Computed values

When AlAs (F-43m) is measured, the shear modulus is 44 GPa, the Young's modulus is 116 GPa and the Poisson's ratio is 0.27. Within MACE-MPA-0 (machine-learned potential), AlAs (Pa-3) is found to have a G_VRH of 34.56 GPa, a modulus of elasticity (Hill average) of 87.52 GPa, an elastic tensor component C11 of 103.9 GPa, an elastic tensor component C12 of 41.65 GPa, an elastic tensor component C44 of 37.04 GPa and a polycrystalline Poisson's ratio ν (Hill average) of 0.266.
ordered Sn0.25Si0.75O2 (P1) was studied in rigid-ion Morse (force field) (remark: doubtful: it relaxed to a cell whose proportions differ from the given one's by over 8%), where its G_VRH equals 14.32 GPa, its modulus of elasticity (Hill average) equals 38.64 GPa, its polycrystalline Poisson's ratio ν (Hill average) equals 0.349, its speed of sound (longitudinal, polycrystalline) equals 5.260 km s⁻¹, its polycrystalline shear wave velocity equals 2.534 km s⁻¹ and its elastic Debye temperature θD equals 309.7 K.
SeTe2Zn3 (I-4m2) was studied in Stillinger-Weber (force field), where its G_VRH equals 27.21 GPa, its modulus of elasticity (Hill average) equals 71.84 GPa, its elastic tensor component C11 equals 108.8 GPa, its elastic tensor component C12 equals 42.88 GPa, its elastic tensor component C13 equals 51.54 GPa and its elastic tensor component C33 equals 90.73 GPa.
Al3AsPSb (P3m1) was studied in PET-OMat-S (machine-learned potential), where its G_VRH equals 34.41 GPa, its modulus of elasticity (Hill average) equals 87.13 GPa, its elastic tensor component C11 equals 110.4 GPa, its elastic tensor component C12 equals 36.68 GPa, its elastic tensor component C13 equals 34.70 GPa and its elastic tensor component C33 equals 126.5 GPa.
Measurements on Te (P3221) find a shear modulus of 16 GPa (trigonal), a Young's modulus of 40 GPa (hexagonal), a C11 of 34.4 GPa (trigonal, single crystal, 298 K), a C12 of 9 GPa (single crystal, 293 K, ultrasonic), a C13 of 25 GPa (trigonal, single crystal) and a C33 of 71.7 GPa (trigonal, single crystal, 298 K). trigonal Te (P3221) was studied in PBEsol, where its G_VRH equals 23.54 GPa, its modulus of elasticity (Hill average) equals 58.15 GPa, its elastic tensor component C11 equals 53.90 GPa, its elastic tensor component C12 equals 13.11 GPa, its elastic tensor component C13 equals 33.78 GPa and its elastic tensor component C33 equals 88.40 GPa.
In the lab, O2Si (P41212) shows a shear modulus of 39.1 GPa (Hill average of Brillouin-scattering elastic constants), a Young's modulus of 65.2 GPa (single crystal, Brillouin scattering), a C11 of 59.4 GPa (Brillouin scattering), a C12 of 3.8 GPa (single crystal, Brillouin scattering) and a C13 of -4.4 GPa (single crystal, Brillouin scattering). low cristobalite (O2Si) was studied in PBE, where its G_VRH equals 41.27 GPa, its modulus of elasticity (Hill average) equals 64.26 GPa, its elastic tensor component C11 equals 57.91 GPa, its elastic tensor component C12 equals 1.62 GPa and its elastic tensor component C13 equals -6.81 GPa.
ordered Ga0.75Al0.25Sb0.25As0.75 (Pm) was studied in SevenNet-0 (machine-learned potential), where its G_VRH equals 22.83 GPa, its modulus of elasticity (Hill average) equals 59.90 GPa, its polycrystalline Poisson's ratio ν (Hill average) equals 0.312, its Vickers hardness HV from an empirical formula equals 3.448 GPa, its speed of sound (longitudinal, polycrystalline) equals 4.164 km s⁻¹ and its polycrystalline shear wave velocity equals 2.178 km s⁻¹.
zinc-blende Si0.5Ge0.5 (F-43m) was studied in SevenNet-l3i5 (machine-learned potential), where its G_VRH equals 39.86 GPa, its modulus of elasticity (Hill average) equals 102.4 GPa and its ΔE relative to P3m1 equals 11.32 meV per atom.